[DFT (LDA)] VSnS4, two-dimensional crystal: net magnetization = 0.11 μB/atom
[hybrid DFT (HSE06)] 4H-Si [P6_3/mmc]: calculated energy gap = 1.47 eV; vs measured: Si (adamantine, Fd-3m): band gap = 1.12 eV (300 K)
[PBE+D3(BJ)] Si2CO2 [I-4m2]: electron effective mass m* = 0.61 mₑ
[HSE06@PBE] AlBiZnS4 [I-4]: calculated Eg^dir = 2.462 eV
[rigid-ion Morse (force field)] ZnCa3O4 [Pm-3m]: lowest zone-center optical phonon frequency (negative if imaginary) = -187.4 cm⁻¹
[PET-OMAD-S (machine-learned potential)] Zr2SiN4 [Pm]: mean atomic volume = 14.5 A^3/atom
[DFT-PBEsol] NbTaP2 [Cm], -0.8% equibiaxial strain in (010): mean atomic volume = 15.4 A^3/atom
[r²SCAN+D3(BJ)-ATM] wurtzite AlP [P6_3mc]: lowest zone-center optical phonon frequency (negative if imaginary) = 110.2 cm⁻¹, mean high-frequency relative permittivity = 7.373; vs measured: AlP (F-43m): electronic permittivity = 7.54
[DFT-PBEsol] GaInSc2O6 [R3], -1.5% uniaxial strain parallel to [1-100]: mean atomic volume = 11.3 A^3/atom
[optB88-vdW] trigonal Se [P3_221], +0.8% equibiaxial strain in (0001) (remark: without LO-TO splitting): highest phonon wavenumber at q = 0 (without LO–TO splitting) = 198 cm⁻¹; vs measured: unstrained Se (trigonal, P3121): highest zone-centre phonon = 237 cm⁻¹ (A1 Raman)
[DFT (LDA)] GaIn4BAs6 [Cm]: formation enthalpy = -0.05 eV/atom
[GW (G₀W₀@PBE)] SnGeO4 [Cmmm]: calculated energy gap = 1.99 eV